First-principles data

SnSi2 [C2/m] was studied in revPBE, where its calculated minimum direct band gap equals 0.598 eV.
YMn4Pd3O12 [Im-3] was studied in PBE+U, where its lattice parameter a equals 7.527 Å.
Na₅Sb₅P₆H₂ [Cm] (+3% shear strain between [100] and [010]) was studied in DFT (PBE), where its orientationally averaged effective hole mass (harmonic average) equals 0.726 m_e, its elastic strain energy equals 0.742 meV/atom and its shearing stress equals 0.333 GPa.
SnBr₄ [P-43m] was studied in rev-vdW-DF2, where its average volume per atom equals 36.5 A^3/atom. Experimentally, SnBr4 (P21/c) has a volume of 38.96 Å³/atom (diffraction).
Within B3PW91, rock-salt BaTe [Fm-3m] (-4.5% uniaxial strain along [111]) is found to have a calculated energy gap of 2.24 eV.
Within DFT (PBEsol), PdPt₃O₃Te [Pm] is found to have a density of 11.64 g/cm^3, an average nearest-neighbor distance of 2.114 Å, a lattice parameter a of 5.846 Å, a b of 3.265 Å, a unit-cell parameter c of 6.486 Å and a lattice angle β of the conventional cell of 91.81 deg.
Within r2SCAN+D3(BJ), ordered WS₀.₇₅Se₁.₂₅ [P3m1] (+1.5% uniaxial strain along [0001]) is found to have an effective mass of electrons of 0.41 m_e.
Within DFT-LDA, ordered W₀.₅Mo₀.₅S₀.₂₅Se₁.₇₅ [Pm] (+1.5% biaxial strain in the (001) plane) (remark: doubtful) is found to have an effective mass of electrons of 0.62 m_e.
Within HSE06 hybrid DFT, HfAsI [P3m1] (+1% biaxial strain in the (0001) plane) is found to have a calculated minimum direct band gap of 2.622 eV.
NdMn₂Si₂ [I4/mmm] was studied in PBEsol+U, where its DOS near EF (about ±0.2 eV) equals 0.582 states/eV per atom, its degree of spin polarisation around EF equals -6.52 % and its highest spin moment of any atom equals 2.950 μ_B. Experimentally, it has an ordered moment of 2.83 μB (for Nd, 1.6 K, neutron diffraction).
PbFCl-type CaFI was studied in PET-MAD-S 1.6 (machine-learned potential), where its lowest zone-center optical phonon frequency (negative if imaginary) equals 58.24 cm⁻¹.
gamma-GaSe [R3m] (-1% biaxial strain in the (0001) plane) was studied in PBE0@PBE (remark: doubtful: the step to a band edge, which was taken from another method's bands, may not hold here), where its calculated energy gap equals 2.28 eV. Measurements on unstrained GaSe (R3m) find a band gap of 2.0 eV.
Within r2SCAN+D3(BJ), LiOH [P4/nmm] (+2% biaxial strain in the (001) plane) is found to have an effective mass of electrons of 0.67 m_e.
Within RPBE, ordered W₀.₅Mo₀.₅Al₅ [P312] is found to have a DOS near EF (about ±0.4 eV) of 0.189 states/eV per atom.
Within HSE06 hybrid DFT, a 2D form of ZrSSe is found to have an ionization potential (IP) of 6.42 eV.
Within DFT (PBE), CaGeS₂ [R-3m] is found to have a calculated energy gap of 1.63 eV.
Within HSE06 hybrid DFT, Mg6SnO7 [R-3m] is found to have a calculated energy gap of 0.74 eV.
Within r2SCAN meta-GGA, ordered Sn₀.₂₅Si₀.₇₅ [P-4m2] is found to have an average volume per atom of 23.4 A^3/atom.
hexagonal-diamond Ge [P6₃/mmc] was studied in PET-OMat-S (machine-learned potential), where its average volume per atom equals 24.0 A^3/atom. In experiments on Ge (Fd-3m), the volume is 22.63 Å³/atom (diffraction).
Within DFT (PBEsol), CuO [P42/mmc] (+4.5% shear strain between [110] and [001]) is found to have a DOS near EF (about ±0.2 eV) of 0.545 states/eV per atom, a Fermi velocity averaged over the Fermi surface of 3.028 10⁵ m/s, an elastic strain energy of 0.107 meV/atom and a shearing stress of 0.129 GPa.
Within DFT (PBE), Nb3VCN3 [Pmm2] (+1% uniaxial strain along [010]) is found to have a d_max from Nb to its first coordination shell of 2.262 Å and a mean transverse normal strain of -0.225 %.
ordered Ge₀.₅Si₀.₅O₂ [P321] (at 9 GPa) was studied in DFT (PBEsol), where its effective mass of electrons equals 0.52 m_e.
Within PBE+D3(BJ), W4SSe7 [Cm] (-1.5% uniaxial strain along [100]) is found to have a lattice parameter a of 25.68 Å, a b of 3.267 Å, a unit-cell parameter c of 5.655 Å, a density of 9.454 g/cm^3, an average nearest-neighbor distance of 2.502 Å and a minimum first-shell coordination distance d_min of Se of 2.528 Å.
Within DFT (PBE), a 2D form of ordered Bi₂Se₀.₅Te₂.₅ is found to have an orientationally averaged effective hole mass (harmonic average) of 0.689 m_e.